Task: estimate the rSCAN result for calcite-type NaNO₃ ((0001) biaxial strain, ε = +0.75%).
Answer: calculated band gap 3.53 eV

Task: estimate the r2SCAN+rVV10 result for Ba2TiNbS6 [P-3m1].
Answer: calculated band gap 0.00 eV

Q: What does WC give for CuGaS₂ [Fdd2, #43]?
A: The calculated band gap is 0.99 eV.
In experiments on CuGaS2 (phase not stated), the band gap is 2.4 eV (approximate).

Q: What does HSE06@PBE give for Na₃LiS₄ [P-3m1, #164] ((0001) biaxial strain, ε = -2.4%)?
A: The calculated band gap is 2.25 eV.

Q: What does HSE06+D3(BJ) give for LiTaO3 [R-3c]?
A: The calculated band gap is 4.83 eV.
As measured, LiTaO3 (R3c) has a band gap of 4.8 eV (powder, UV-vis diffuse reflectance).

Task: estimate the r²SCAN result for A15 Nb₃Al ([110] axis strained uniaxially by +1%).
Answer: calculated band gap 0.00 eV
As measured, unstrained Nb3Al (Pm-3n) has a band gap of 0 eV (a metal, no gap).

Task: estimate the HSE06 result for BN [F-43m, #216].
Answer: calculated band gap 5.94 eV
When it is measured, the band gap is 6.4 eV (zincblende, 300 K, indirect).

Task: estimate the r2SCAN+rVV10 result for Ti₂CS₂ [I4/mmm, #139] (under biaxial strain of +1% in the (001) plane, other dimensions fixed).
Answer: calculated band gap 0.00 eV